DFT results

Within mBEEF, N2SiZn in R-3m is found to have a directionally averaged hole effective mass (harmonic mean) of 0.666 m0.

BaCuMg in P4/nmm was studied in r2SCAN meta-GGA, where its electron-phonon resistivity at 300 K equals 29.2 μΩ-cm.

Within PET-MAD-S 1.6 (machine-learned potential), CaSe2 in I4/mcm is found to have a volume per atom of 24.5 A^3/atom.

BaCaHf2O6 in Imm2 was studied in DFT (PBEsol), where its volume per atom equals 13.6 A^3/atom.

CuGa3Ge2Mg3 in P-62m was studied in rVV10, where its ΔH_f equals -0.09 eV/atom.

GeTaV in P4/nmm was studied in r2SCAN meta-GGA, where its D(E) averaged from about 0.4 eV below to about 0.4 eV above E_F equals 0.544 states/eV per atom.

Within RS-DDH, Cu2SnCl6 in R3 (+1.5% biaxial strain in the (0001) plane) is found to have a computed energy gap of 2.59 eV.

Within OFR2, Ni7Zn in Fm-3m is found to have a net spin moment of 0.41 μB/atom.

Within DD-PBE0, CdHgMgTe4Zn in Cm (-1% (010) biaxial strain) is found to have a computed E_g^dir of 1.293 eV.

Ni3S in Cmcm (+4.5% (001) biaxial strain) was studied in DFT (PBEsol), where its volume per atom equals 11.3 A^3/atom.

Within r2SCAN meta-GGA, Cu2In2S3Te in C2 (+3.6% shear deformation between [100] and [010]) (remark: without LO-TO splitting) is found to have a highest phonon wavenumber at q = 0 (without LO–TO splitting) of 305 cm⁻¹.

Within r2SCAN meta-GGA, ScCu3Al2O6 in P-3m1 is found to have a computed E_g^dir of 2.304 eV.

Within GFN1-xTB (tight binding), PtS in P42/mmc (-2.4% biaxial strain in the (110) plane, other dimensions held) (remark: doubtful: it relaxed to a cell whose proportions differ from the given one's by over 8%) is found to have an energy difference ΔE with respect to the unstrained lattice of 23.12 meV/atom and an average of the two in-plane principal stresses (tension taken as positive) of -8.779 GPa.

Experimentally, Cu (Fm-3m) has a longitudinal speed of sound of 4.726 km/s (298 K) and a transverse speed of sound of 2325 m/s (293 K). Experimentally, Cu (phase not stated) has a Debye temperature of 344 K (1 to 5 K, calorimetric, low-temperature limit). Within DFT (PBEsol), Cu in R-3m is found to have a longitudinal sound velocity v_l (polycrystalline) of 5.121 km/s, a transverse elastic wave velocity in the polycrystal of 2.507 km/s and a Debye temperature Θ_D from the average sound velocity of 372.9 K.

MoNb2Pt in Fm-3m was studied in DFT (PBEsol), where its computed energy gap equals 0.00 eV.

C2Hf3N2Nb in P-6m2 was studied in vdW-DF-cx, where its ΔH_f equals -1.24 eV/atom.